Crystal	Space group	System	measured	Functional	Remark	Result
Ga6P2As3Sb	P3m1	-	-	GFN1-xTB (tight binding)	-	mean atomic volume 24.2 Å³ per atom
CuInGe2O6	R3	-	-	GGA-PBEsol	-	mean atomic volume 10.2 Å³ per atom
ordered GaP0.2Sb0.8	Imm2	-	-	PET-MAD-S 1.6 (machine-learned potential)	-	incompressibility 53 GPa
Ruddlesden-Popper Ba2SnO4	I4/mmm	+3% uniaxial strain along [100]	unstrained Ba2SnO4 (I4/mmm): volume 16.17 Å³/atom (diffraction)	r²SCAN	-	mean atomic volume 16.7 Å³ per atom
titanium vanadium tantalum carbide (TiV2TaC4)	R3m	-	-	PET-OMat-S (machine-learned potential)	-	E_form -0.62 eV atom⁻¹
B11 TiAu	P4/nmm	-	-	r²SCAN	-	density of states N(E) averaged over approximately EF ± 0.2 eV 0.498 states/eV per atom; mean Fermi velocity ⟨vF⟩ 4.242 10⁵ m/s; free-carrier plasma energy averaged over all directions 4.083 eV; unscreened plasma energy in the basal plane 4.521 eV; intraband plasma frequency ωp (E ∥ c) 3.022 eV; direction-averaged ρλ 13.96 10⁻¹⁶ Ω m²
ordered Zr0.25Ti0.75N	Pmmm	-	-	GGA-PBEsol	-	computed band gap 0.00 eV
ordered GaAs0.25P0.25Sb0.5	I-4	-	-	DFT-LDA	-	lowest Γ-point phonon frequency excluding acoustic modes (imaginary reported as negative) 66.87 cm-1
Bi3Sb2Te	P-3m1	-	-	DFT-LDA	-	incompressibility 59 GPa
Fe-Co-In-Ga compound FeCo2In2Ga2	Fmmm	-	-	r²SCAN	doubtful: two programs disagree under PBEsol	density of states N(E) averaged over approximately EF ± 0.4 eV 0.440 states/eV per atom; maximum local spin moment 2.346 μB
MgLa2GeO6	R-3	-	-	GGA-PBEsol	without LO-TO splitting	top zone-centre optical mode 707 cm-1
Zr-Nb-Al compound ZrNb2Al2	P4/mbm	-	-	MACE-MPA-0 (machine-learned potential)	-	mean atomic volume 17.9 Å³ per atom
Cs3SeO4F	P-43m	-	-	HSE	-	mean atomic volume 25.1 Å³ per atom
FeIrNi	I4mm	-	-	PBEsol+SOC	-	computed band gap 0.00 eV
P2SSe2	R-3m	-	-	rVV10	-	C33 48.14 GPa; C44 16.42 GPa; νH 0.236
L21 VRu2Si	-	at 7.5 GPa	-	OFR2	not the ground state	density of states N(E) averaged over approximately EF ± 0.2 eV 0.581 states/eV per atom; mean Fermi velocity ⟨vF⟩ 2.122 10⁵ m/s; DOS spin polarization near EF 93.11 %; maximum local spin moment 0.938 μB
BiSbS3	Pmn21	on the lattice of BiSbSe3	-	r2SCAN+D3(BJ)	without LO-TO splitting	top zone-centre optical mode 328 cm-1
K2RbPS4	I-42m	-	-	r²SCAN	-	lowest Γ-point phonon frequency excluding acoustic modes (imaginary reported as negative) 37.87 cm-1; one-third of the trace of the high-frequency dielectric tensor 3.054; static refractive index n(0) averaged over directions 1.748; double refraction (ne − no) -0.009
LiSr2AsO	P4/mmm	-	-	SCAN	doubtful: the gap is so narrow that the bands may be inverted	mh* (harmonic average over directions) 0.183 m0
InGa2P3	Cmc21	-	-	GGA-PBEsol	-	mean atomic volume 21.7 Å³ per atom
cobalt nickel germanide (CoNi2Ge3)	P4/mmm	-	-	GGA-PBEsol	-	incompressibility 159 GPa
CsRbLi2BrCl3	Cm	-	-	PET-OMat-S (machine-learned potential)	-	polycrystalline transverse sound velocity 1.738 km/s; θD from elastic constants 184.1 K
Nb2TaV3	R-3m	-	-	HSE	-	density of states N(E) averaged over approximately EF ± 0.4 eV 0.960 states/eV per atom; maximum phonon frequency at Γ (simulation cell) 326.3 cm-1; formation energy referenced to the Fd-3m phases of NbV2 and NbTa2 10.59 meV per atom
Mo-Ru-Ir-Al compound Mo2RuIr5Al4	I4/mmm	-0.8% strain applied along the [100] axis	-	r²SCAN	-	density of states N(E) averaged over approximately EF ± 0.4 eV 0.288 states/eV per atom; total energy per atom referenced to zero strain 1.040 meV per atom; uniaxial stress (tension positive) -3.004 GPa